Calculated properties

AlPS4 (P-42c) was studied in PET-MAD-S 1.6+D3(BJ) (machine-learned potential), where its volume per atom equals 24 A^3/atom. Measurements on AlPS4 (P222) find a volume of 23.99 Å³/atom (diffraction). zinc silicon nitride (ZnSiN2) (P-6m2) (at 3 GPa) was studied in r2SCAN+rVV10, where its a equals 3.144 angstrom, its c-axis length equals 5.273 angstrom, its volumetric mass density equals 4.468 g/cm3, its mean nearest-neighbor separation equals 1.815 angstrom, its smallest first-neighbour distance of silicon equals 1.815 angstrom and its longest Si–neighbour distance in the first coordination sphere equals 1.815 angstrom. Within revTPSS, wurtzite ZnS (P63mc) (started as wurtzite) (remark: doubtful: it includes the strain energy of another functional's geometry) is found to have an enthalpy of formation of -0.7 eV atom⁻¹. In the lab, ZnS (phase not stated) shows a formation enthalpy of -205.98 kJ/mol (298.15 K). PdCoSi4 (R-3m) was studied in PBEsol, where its volumetric mass density equals 5.480 g/cm3, its mean nearest-neighbor separation equals 2.323 angstrom, its a equals 3.852 angstrom, its c-axis length equals 39.30 angstrom and its mean bond length between the Pd site and its 8 nearest neighbours equals 2.468 angstrom. 1T-tantalum diselenide (at 2 GPa) was studied in PBE+D3(BJ), where its a equals 3.412 angstrom, its c-axis length equals 6.010 angstrom, its volumetric mass density equals 9.286 g/cm3, its mean nearest-neighbor separation equals 2.585 angstrom and its mean bond length between the Ta site and its 6 nearest neighbours equals 2.585 angstrom. In the lab, TaSe2 (1T, P-3m1) at ambient pressure shows a density of 8.569 g/cm³. In the lab, TaSe2 (P-3m1) at ambient pressure shows a = 3.47, c = 6.256 Å (3 K, neutron powder diffraction). GaAlO3 (Cm) (-1.5% uniaxial strain along [001]) was studied in rev-vdW-DF2, where its electron effective mass equals 0.32 m_0. CoRu3Mo2 (Cm) (+2.4% uniaxial strain along [010]) was studied in SevenNet-l3i5 (machine-learned potential), where its elastic strain energy equals 3.630 meV per atom and its uniaxial stress (+ tensile, − compressive) equals 3.147 GPa. ScAl3O6 (R-3) was studied in r2SCAN+D3(BJ) (remark: doubtful: it includes the strain energy of another functional's geometry), where its enthalpy of formation equals -3.4 eV atom⁻¹. Within WC, wurtzite aluminum antimonide is found to have a Debye temperature from elastic constants of 281.3 K. When AlSb (F-43m) is measured, the Debye temperature is 292 K (referred to 0 K). PdPtSi (F-43m) (+3% biaxial strain in the (001) plane) was studied in BLYP, where its near-Fermi-level density of states (DOS, window half-width ≈ 0.2 eV) equals 0.412 states/eV per atom, its mean carrier speed at the Fermi energy equals 7.680 10⁵ m/s and its mean biaxial stress (tension positive) equals 4.704 GPa. Within PBE, a sheet of CuSr2O2I2 (+1% biaxial strain in its plane) is found to have a work function φ of 6.1 eV. Within r2SCAN, SD-Li2PNO2 (+1% biaxial strain in the (010) plane) is found to have an elastic strain energy of 1.288 meV per atom and a mean biaxial stress (tension positive) of 2.145 GPa. Within PET-OMAD-S (machine-learned potential), Al2Ti4CN (P-3m1) (-3.6% biaxial strain in the (10-10) plane, other dimensions held) is found to have an elastic strain energy of 39.17 meV per atom and a mean biaxial stress (tension positive) of -14.42 GPa. Within PBE+U, Mn3SbO4F3 (R3) is found to have a volume per atom of 22 A^3/atom. WPb3O5BrCl (Cmcm) (-1% biaxial strain in the (010) plane) was studied in r2SCAN (remark: doubtful), where its electron effective mass equals 1.76 m_0. Within PBE, Ba2RuSnO6 (C2/m) (on the lattice of Sr2RuSnO6) is found to have a magnetic moment of 0.2 μB per atom. ordered Ga0.5Al0.5P (P3m1) (on the lattice of GaAlAs2) was studied in PBEsol (remark: without LO-TO splitting), where its highest optical phonon frequency at Γ equals 377 cm⁻¹. Ta5O12 (C2) was studied in PBE, where its theoretical electronic band gap equals 0.0 eV. Within HSE06@PBE, a sheet of InBiSb4Te9 (remark: doubtful) is found to have an electron affinity of 4.4 eV. A sheet of V2Ta2Se3STe4 (on the lattice of Ta2Nb2Se3STe4) was studied in PBE, where its magnetic moment equals 0.3 μB per atom. Within PBE, ordered ZnS0.5Se0.5 (R-3m) is found to have a volume per atom of 18 A^3/atom. Within rigid-ion Morse (force field), SnAl2BaO6 (R32) is found to have a volume per atom of 11 A^3/atom. Within PBE, MoW2O9 (Cmmm) (at 7.5 GPa) is found to have a longest W–neighbour distance in the first coordination sphere of 1.901 angstrom and a dilatation ΔV/V of -4.049 %. Within r2SCAN+D4, portlandite CaH2O2 (+1.5% biaxial strain in the (0001) plane) is found to have a theoretical electronic band gap of 4.8 eV.